Simulation summary

Within GW (G0W0 from PBE), SrSc2TiO6 (R3) is found to have a theoretical lowest direct band-gap energy E_dir of 5.445 eV. Within PET-OMat-S (machine-learned potential), wurtzite LiCl is found to have an atomic volume of 20.9 Å³/atom. In the lab, LiCl (Fm-3m) shows a volume of 17.00 Å³/atom (diffraction). HfSiO4 (F-43m) was studied in GW (G0W0 from PBE), where its theoretical band gap Eg equals 7.08 eV. When HfSiO4 (amorphous) is measured, the band gap is 6.0 eV. Within SevenNet-0 (machine-learned potential), Mo6SnS8 (R-3) (-0.8% biaxial strain in the (10-10) plane) is found to have a total energy per atom referenced to zero strain of 0.809 meV per atom and an average of the two in-plane principal stresses (tension taken as positive) of -0.839 GPa. Sn₂GeSeTe₂ (P3̄m1, #164) was studied in DFT (LDA), where its frequency of the lowest Γ-point optical mode (negative values denote imaginary frequencies) equals -47.48 cm^-1. Within PBE+U, Y₂Ni₂O₅ (Pbam, #55) is found to have a net spin moment of 0.00 μB/atom. Within GFN1-xTB (tight binding), MnP-type NiSi (Pnma) (-2% biaxial strain in the (001) plane) (remark: doubtful: it relaxed to a cell whose proportions differ from the given one's by over 8%) is found to have a total energy per atom referenced to zero strain of 5.050 meV per atom and an average of the two in-plane principal stresses (tension taken as positive) of -2.782 GPa. Within rev-vdW-DF2, alpha-SnS (Pnma) (-3% biaxial strain in the (100) plane) is found to have a longest Sn bond length in the first coordination shell of 2.686 Å and a strain along the (100) plane normal of 1.800 %. Li6S2HCl (C2) was studied in optB88-vdW, where its theoretical lowest direct band-gap energy E_dir equals 4.100 eV. Within MACE-MPA-0 (machine-learned potential), BiAl₃O₆ (Cm, #8) is found to have a frequency of the lowest Γ-point optical mode (negative values denote imaginary frequencies) of 67.65 cm^-1. Within PET-OMat-S (machine-learned potential), Pt₃IrAl₄ (R3, #146) is found to have a heat of formation of -0.99 eV per atom. A sheet of CdCl2 (+3% uniaxial strain in its plane, at right angles to a shortest lattice vector) was studied in DFT-PBE, where its CBM depth below vacuum equals 4.22 eV. GaAl3AsSb3 (Cm) (+2% biaxial strain in the (100) plane) was studied in DFT (LDA), where its total energy per atom referenced to zero strain equals 8.439 meV per atom and its average of the two in-plane principal stresses (tension taken as positive) equals 2.409 GPa. Cu₂NBr (P4̄m2, #115) was studied in DFT-PBE, where its heat of formation equals 0.44 eV per atom. Within vdW-DF-cx, HfV₃O₈ (Pmm2, #25) is found to have a theoretical band gap Eg of 0.00 eV. ordered Sn₀.₁₂₅Si₀.₈₇₅ (P4̄m2, #115) (lattice parameters set to GeSi₇ values) was studied in PET-OMat-S (machine-learned potential), where its B0 equals 100 GPa. Within MACE-MPA-0 (machine-learned potential), Na6CS (P-6m2) is found to have a C44 of 8.90 GPa. Within rev-vdW-DF2, Ge₂Sb₂Se₅ (Cm, #8) is found to have a heat of formation of -0.22 eV per atom. KCdSb (P4/nmm, #129) (ε_biax = +3% in the (001) plane) was studied in DFT-r2SCAN, where its average of the two in-plane principal stresses (tension taken as positive) equals 1.189 GPa. Within DFT-PBE, VMoSiN (R3m, #160) (under 1.5 GPa) is found to have an atomic volume of 11.8 Å³/atom. Within MACE-MPA-0+D3(BJ) (machine-learned potential), BaSrZr2O6 (P4/mmm) (+1.6% uniaxial strain along [001]) is found to have a total energy per atom referenced to zero strain of 3.192 meV per atom and a tension-positive uniaxial stress of 4.204 GPa. Within SevenNet-0 (machine-learned potential), ordered Sn₀.₂₅Si₀.₇₅ (Pmn2₁, #31) is found to have an atomic volume of 23.7 Å³/atom. LuBiAl₂O₆ (P4/mmm, #123) (under 10 GPa) was studied in DFT-PBE, where its atomic volume equals 10.0 Å³/atom. Within SevenNet-l3i5 (machine-learned potential), Sr2HfRuO6 (I4/m) (+2.4% uniaxial strain along [100], other dimensions held) is found to have a total energy per atom referenced to zero strain of 5.479 meV per atom and a tension-positive uniaxial stress of 5.473 GPa. Within DFT-PBEsol, HgCd₂SeTe₂ (Imm2, #44) is found to have an atomic volume of 32.4 Å³/atom. Within DFT-PBE, cubic perovskite SrVO₃ (antiferromagnetic order between adjacent (001) planes) is found to have a lattice constant a of 3.859 Å, a ρ_calc of 5.392 g/cm^3 and a nearest-neighbor distance averaged over all atoms of 2.088 Å. In experiments on SrVO3 (perovskite, Pm-3m), a = 3.841 Å (powder diffraction). PbTi₂SnS₆ (P4/mmm, #123) was studied in MACE-MPA-0 (machine-learned potential) (remark: without LO-TO splitting), where its highest Γ-point phonon frequency equals 394 cm^-1. TaVO₅ (P2₁/m, #11) (under 6 GPa) was studied in DFT-PBEsol, where its theoretical band gap Eg equals 1.61 eV. CdSnS₂ (R3m, #160) (uniaxial strain ∥ [11̄00]: -1.5%) was studied in DFT (LDA), where its total energy per atom referenced to zero strain equals 0.651 meV per atom and its tension-positive uniaxial stress equals -0.546 GPa. Within PET-MAD-S 1.6 (machine-learned potential), tetragonal PbTiO3 (P4mm) (+1.6% biaxial strain in the (001) plane, other dimensions held) is found to have a total energy per atom referenced to zero strain of 6.142 meV per atom and an average of the two in-plane principal stresses (tension taken as positive) of 4.519 GPa. Fe₅Mo₃ (Im3̄m, #229) was studied in DFT-PBE, where its atomic volume equals 13.1 Å³/atom. ordered Sn₀.₁₂₅Si₀.₃₇₅Ge₀.₅ (Amm2, #38) (uniaxial strain ∥ [010]: +2.4%) was studied in DFT-PBEsol, where its lattice constant a equals 4.014 Å, its lattice parameter b equals 8.248 Å, its lattice constant c equals 11.29 Å, its ρ_calc equals 4.387 g/cm^3, its nearest-neighbor distance averaged over all atoms equals 2.441 Å and its shortest Ge–neighbor distance in the first coordination shell equals 2.404 Å.